Computed values

When CaBi5(11-21) surface (space group P-3m1, no. 164) is calculated with r2SCAN, the surface energy is 0.15 J/m2.

When Li3Ba2AgTe4 (space group Pmc21, no. 26) is calculated with r2SCAN, the energy of formation is -1.38 eV/atom.

We ran r²SCAN+rVV10 on SbS2 (space group C2/m, no. 12) and found that its free path beyond which half of the heat is carried at 300 K by the Boltzmann equation in r2SCAN is 10.0 nm, its mean lattice thermal conductivity with one isotope of each element at 300 K by the Boltzmann equation in r2SCAN is 1.78 W/(m K), its share of the heat-carrying phonons' scattering that is by four-phonon collisions at 300 K by the Boltzmann equation in r2SCAN is 23.3 % and its lattice thermal conductivity in its best direction at 300 K by the Boltzmann equation in r2SCAN is 3.44 W/(m K).

When ZnHf2Zr3Ta2O16 (space group P-1, no. 2) is calculated with r2SCAN, the bulk modulus is 207 GPa.

We ran r2SCAN on Ti3C2Cl2(0001) surface (space group R-3m, no. 166) and found that its surface energy is 0.03 J/m2.

We ran Boltzmann equation in r²SCAN on Ge3N4 (germanium nitride) (space group I-43d, no. 220) (temperature: 300) and found that its mean width of the phonons, as a share of their frequency, at 300 K by the Boltzmann equation in r2SCAN is 0.18 %.

We ran r²SCAN, for the best-conducting or the mean polarisation on Ti6Ge2N9 (space group R-3m, no. 166) and found that its energy of the lowest plasmon for the best-conducting or the mean polarisation is 2.07 eV.

When CaF2 (calcium fluoride) (space group Fm-3m, no. 225) is calculated with r2SCAN, the net moment is 0.00 μB/atom.

We ran r2SCAN on CaHo2Te3 (space group P-3m1) and found that its density is 7.03 g/cm³ and its states at Fermi level is 0.368 per eV per atom.

We ran r²SCAN+rVV10 on CsRbMgGeTe4 (space group I222) and found that its energy of formation is -0.87 eV/atom.

We ran r²SCAN, with a core hole on Ca2MgTe3 (space group P-3m1) (element: Te) and found that its mean Te 3d5/2 binding energy with a core hole is 571.76 eV and its range of the Te 3d5/2 binding energies over the sites is 0.01 eV.

When double perovskite Sr2TiMoO6 (space group Fm-3m, no. 225) is calculated with r2SCAN, the width of the clear window above the lowest plasmon is 0.00 eV, the chroma C* is 21, the lightness L* is 30, the redness a* is 21, the yellowness b* is -5 and the least plasma energy over polarisations is 0.89 eV.

We ran HSE06, on the structure from r²SCAN+rVV10, of the electrons alone, at long wavelengths on Sn4O3S (space group R3, no. 146) and found that its birefringence in HSE06 is 0.291 and its refractive index in HSE06 is 2.800.

We ran HSE06 on Tl2GaGe3SiBO12 (space group I-4) and found that its calculated band gap is 5.25 eV.

We ran HSE06 on Si2CS2 (space group I-4m2) and found that its calculated band gap is 1.51 eV.

When NiRhIn2 (space group Fm-3m, no. 225) is calculated with r²SCAN+rVV10, the volume is 15.7 Å³/atom.

We ran r²SCAN+rVV10 on beta-manganese selenide and found that its largest atomic moment is 4.23 μB, its magnetisation is 0.00 T and its lead of parallel spins over the best other order is -149 meV per magnetic atom.

We ran Boltzmann equation in r²SCAN on PdB5P7O26 (space group P2, no. 3) (temperature: 300) and found that its mean lattice thermal conductivity at 300 K by the Boltzmann equation in r2SCAN is 12.67 W/(m K), its lattice thermal conductivity in r2SCAN at 300 K in the worst direction is 5.39 W/(m K), its ratio of the lattice thermal conductivity in r2SCAN at 300 K in the best direction to that in the worst is 3.2, its mean width of the phonons, as a share of their frequency, in r2SCAN at 300 K is 0.9 % and its share of the lattice thermal conductivity that is tunnelling between modes at 300 K by the Boltzmann equation in r2SCAN is 5.13 %.

When Ca3GaN (space group Pm-3m, no. 221) is calculated with r2SCAN, the net moment is 0.00 μB/atom.

When In6RuSi2O8 (space group Fm-3m, no. 225) is calculated with r²SCANh, the energy of formation is -1.73 eV/atom.

When BaTa6O16 (space group Amm2, no. 38) is calculated with r²SCANh, the electronic permittivity is 4.74, the lowest optical vibration at Γ is -57 cm⁻¹ and the highest vibration at Γ, with the longitudinal shift is 969 cm⁻¹.

When NaCa2N (space group P-3m1, no. 164) is calculated with r²SCAN+rVV10, the energy of formation is -0.69 eV/atom.

We ran r²SCAN+rVV10 on Rb5TaTl2As4 (space group Pnma) and found that its net moment is 0.00 μB/atom.

We ran r2SCAN on fluorite-type copper dialuminide and found that its bulk modulus is 108 GPa. In experiments on CuAl2 (I4/mcm), the bulk modulus is 117 GPa (powder, equation of state fit).

We ran Boltzmann equation in r²SCAN, with K's mass set to 30 on K3Ga3Sn12Ge8 (space group Pm-3n) (temperature: 300, mass of: K, mass: 30.0) and found that its share of the lattice thermal conductivity that is tunnelling between modes at 300 K by the Boltzmann equation in r2SCAN, with one element's mass changed is 15.81 %, its share of the heat-carrying phonons' scattering that is by four-phonon collisions at 300 K by the Boltzmann equation in r2SCAN, with one element's mass changed is 16.2 %, its free path beyond which half of the heat is carried at 300 K by the Boltzmann equation in r2SCAN, with one element's mass changed is 72.7 nm, its lattice thermal conductivity along a at 300 K by the Boltzmann equation in r2SCAN, with one element's mass changed is 1.37 W/(m K), its lattice thermal conductivity along b at 300 K by the Boltzmann equation in r2SCAN, with one element's mass changed is 1.37 W/(m K) and its lattice thermal conductivity along c at 300 K by the Boltzmann equation in r2SCAN, with one element's mass changed is 1.37 W/(m K).

We ran phonons alone in r²SCAN, at 300 K on Sc2O (space group Fd-3m, no. 227) and found that its mean free path of electrons at 300 K in r2SCAN is 5.5 nm.

When Tl2AgAl3Si3O12 (space group Cc, no. 9) (temperature: 300) is calculated with PBEsol, the lattice thermal conductivity along c at 300 K by the Boltzmann equation in PBEsol is 1.07 W/(m K).

We ran r2SCAN on RbBiS2 (space group R-3m, no. 166) and found that its bulk modulus is 42 GPa.

We ran r2SCAN on Li2O2 (lithium peroxide) (space group C2/m, no. 12) and found that its bulk modulus is 73 GPa. In experiments on Li2O2 (P63/mmc), the bulk modulus is 94.77 GPa (powder, synchrotron XRD in a diamond anvil cell to 57 GPa).

When anatase titanium dioxide (space group I41/amd, no. 141) is calculated with HSE06, the calculated least direct gap is 4.03 eV, the density is 3.91 g/cm³ and the energy above competing phases is -160 meV/atom. Experimentally, it has a smallest direct gap of 3.5 eV (anatase) and a density of 3.9 g/cm³ (anatase, specific gravity).

When Y5ZrN4F4 (space group R-3m, no. 166) is calculated with r²SCAN+D4, the shear modulus is 79 GPa and the Young's modulus is 194 GPa.

When Gd5Sc3O12 (space group I212121, no. 24) is calculated with HSE06, the calculated least direct gap is 5.05 eV and the calculated band gap with spin-orbit coupling is 5.01 eV.